In₂GaAsN₄ [I4̄]; PBEsol; volume 14.3 Å³ per atom
ZnGeO₂ [Cmc2₁]; mBJ; hole mass (harmonic mean over directions) 0.876 m_e
Mn5CuSe6 [R-3]; PBE (remark: not the ground state); net moment 1.75 μB per atom
ordered Ga₀.₈Al₀.₂P [Imm2], -2.4% biaxial strain in the (001) plane; PBE; lattice constant a 3.802 Å; lattice constant b 19.00 Å; lattice constant c 5.614 Å; density 3.774 g/cm³; mean distance to the nearest neighbour 2.361 Å; shortest distance from Al to its first shell of neighbours 2.360 Å
AgNi₂In [F4̄3m]; MACE-MPA-0 (machine-learned potential) (remark: without LO-TO splitting); top optical phonon 180 cm⁻¹
ordered GaTe₀.₅Se₀.₅ [P6̄m2], +1.6% uniaxial strain along [1-100], other dimensions held; PBEsol+D3(BJ); energy relative to the unstrained cell 1.586 meV/atom; uniaxial stress, positive in tension 1.359 GPa
EuTa2Nb4O16 [Amm2]; PBE+U; volume 13.4 Å³ per atom
W₂RuAl₅ [P4/mmm]; MACE-MPA-0 (machine-learned potential); lowest optical phonon at the zone centre (negative if imaginary) -83.33 cm⁻¹
MgGeO₃ [R32], -0.8% biaxial strain in the (11-20) plane; PBE; energy relative to the unstrained cell 1.528 meV/atom; mean in-plane stress, positive in tension -2.772 GPa
EuZnTe₂ [R3̄m]; PBE; lattice constant a 4.359 Å; lattice constant c 21.73 Å; density 6.582 g/cm³; mean distance to the nearest neighbour 3.037 Å
ordered PtGe₀.₅Si₀.₅ [P2₁/m]; LDA; density of states within about 0.2 eV of the Fermi level 0.265 states/eV per atom
Si₂CGe [R3m]; PBE; energy of formation 0.36 eV per atom
Zn₃S₂Se [P3m1]; PBEsol (remark: without LO-TO splitting); top optical phonon 331 cm⁻¹
V3Re [P4/mmm]; PBEsol; density of states within about 0.2 eV of the Fermi level 1.036 states/eV per atom; mean Fermi velocity 4.019 10⁵ m/s
SnZn₂S₃ [P3m1]; LDA (remark: doubtful: the gap is so narrow that the bands may be inverted); mean electron mass 0.58 electron masses
CdI2-type FeBr₂, +1% uniaxial strain along [11-20]; rev-vdW-DF2; net moment 1.33 μB per atom [experimental value: unstrained FeBr2 (P-3m1): saturation moment per atom = 1.416 μB (in a saturating field, 4.2 K, magnetization above the metamagnetic transition at 3.15 T)]
TiCo₂ [P6₃/mmc]; EAM (force field); volume 13.1 Å³ per atom [experimental value: TiCo2 (Fd-3m): volume = 12.55 Å³/atom (diffraction)]
rock-salt ZrN; PBE (remark: without LO-TO splitting); top optical phonon 478 cm⁻¹
BVO₄ [I4̄], at 4 GPa; HSE06; calculated band gap 4.46 eV
ZrPtSe4 [P2/m], +1.12% shear strain between [001] and [010]; PBE+D3(BJ) (remark: without LO-TO splitting); top optical phonon 241 cm⁻¹
Ba₂PbHf₃O₉ [P4/mmm]; MACE-MPA-0 (machine-learned potential); lowest optical phonon at the zone centre (negative if imaginary) -74.25 cm⁻¹
NbMo3 [Cmmm], +1% uniaxial strain along [010]; r2SCAN; density of states within about 0.2 eV of the Fermi level 0.472 states/eV per atom; mean Fermi velocity 7.467 10⁵ m/s; energy relative to the unstrained cell 1.226 meV/atom; uniaxial stress, positive in tension 2.492 GPa
ZrSSe, ultrathin sheet; HSE03; calculated band gap 1.15 eV
InGaAsBi [Pmm2]; PET-OMAD-S (machine-learned potential); lowest optical phonon at the zone centre (negative if imaginary) 37.71 cm⁻¹